DFT results

| compound | space group | system | functional | remark | result | experiment |
|---|---|---|---|---|---|---|
| alpha-NbO2 | - | at the r²SCAN equilibrium geometry | r²SCAN with independent particles and HSE06's gap | at long wavelengths | refractive index 2.89; birefringence Δn 0.284 | - |
| Gd5Si3 | P6_3/mcm | - | revPBE | - | heat of formation -0.67 eV per atom | - |
| RbFeMo2O8 | P-3m1 | - | vdW-DF3-opt2 | - | Fe spin magnetic moment ms 3.75 μ_B | RbFeMo2O8 (P-3): ordered moment 3.9 μB (for Fe, 2 K, neutron diffraction) |
| B2 TiNi | Pm-3m | - | MS2 | - | heat of formation -0.33 eV per atom | formation enthalpy -67.7 kJ/mol (B2, 298.15 K, calorimetry) |
| tetragonal CaWO4 | - | - | PBE+U | - | static relative permittivity 11.7 | static permittivity 10.7 (powder, microwave permittivity measurement) |
| Pd2Ga | Pnma | - | vdW-DF3-opt2 | - | heat of formation -0.62 eV per atom | formation enthalpy -193.2 kJ/mol, or -0.6675 eV/atom (powder, direct synthesis calorimetry) |
| zincblende GaN | - | - | HSEsol | - | calculated smallest direct band-gap energy Eg,dir 3.12 eV | band gap 3.23 eV (cubic, 300 K) |
| ErPdBi | F-43m | - | optB88-vdW | - | heat of formation -0.94 eV per atom | - |
| CuCrO2 | R-3m | - | RPBE | - | NAC-corrected ω_max at Γ 672 cm⁻¹ | - |
| γ-Si3N4 | - | - | HSE06 | - | lattice parameter along the a axis 7.707 Å | a = 7.8 Å (γ, powder, X-ray diffraction) |
| Cs2CuCl4 | Pnma | - | revPBE | - | lattice parameter along the a axis 10.442 Å; b lattice parameter 8.097 Å; c-axis length 13.010 Å | a = 9.753, b = 7.609, c = 12.394 Å (powder XRD, on the paper's own axes) |
| Gd4GaSbS9 | Aea2 | - | r²SCAN+rVV10 | - | V/N 22.1 Å^3/atom | volume 22.16 Å³/atom (293 K, diffraction) |